Simulation summary

compound & symmetry & system & method & calculated band gap [eV] & measured \\
\hline
HfZr$_2$NbO$_8$ & Pmm2, No. 25 & (001) in-plane biaxial strain of +2% & PBEsol & 0.0 & - \\
cubic NaO$_3$Cl & - & - & r2SCAN & 6.2 & - \\
VW$_2$NbS$_8$ & Pmm2, No. 25 & biaxially strained by +1.5% in the (010) plane, cell otherwise fixed & PBE+D3(BJ) & 0.0 & - \\
Ba2TiPbO6 & Amm2 & -4.5% uniaxial strain along [100] & HSE06 & 2.1 & - \\
cubic potassium cadmium trifluoride & Pm$\bar{3}$m, No. 221 & - & PBE & 3.0 & - \\
PdSeS & P21/c & -2.4% biaxial strain in the (010) plane, other dimensions held & revPBE & 0.2 & unstrained PdSeS (alloy, Pbca): band gap 0.65 eV \\
ordered SnS$_{1.5}$Se$_{0.5}$ & Cm, No. 8 & Cm configuration, 33% heteroatomic pairs & HSE06+D3(BJ) & 1.3 & - \\
FeCoPdRh & Pmmm, No. 47 & - & PBEsol & 0.0 & - \\
In$_2$Ga$_3$AlP$_6$ & Cm, No. 8 & +3% [010] uniaxial strain & PBE & 1.1 & - \\
BaSrNiWO$_6$ & F$\bar{4}$3m, No. 216 & +1.6% [001] uniaxial strain & HSE06 & 4.0 & - \\
BaSrHfTiO6 & Pmm2 & -4.5% biaxial strain in the (001) plane, other dimensions held & optB88-vdW & 2.9 & - \\
ZrTe2 & P-3m1 & - & vdW-DF & 0.0 & - \\